crystal & symmetry & case & theory & remark & result & measured \\
\hline
aluminum antimonide & P6$_3$/mmc, #194 & +2% biaxial strain in the (0001) plane, other dimensions held & HSEsol & without LO-TO splitting & highest optical phonon frequency at Γ 298 1/cm & unstrained AlSb (F-43m): highest zone-centre phonon 319 cm⁻¹ (infrared reststrahlen reflectivity) \\
BaLaRh2Ge2 & P4mm & - & r2SCAN meta-GGA & - & ΔE$_f$ -0.80 eV per atom & - \\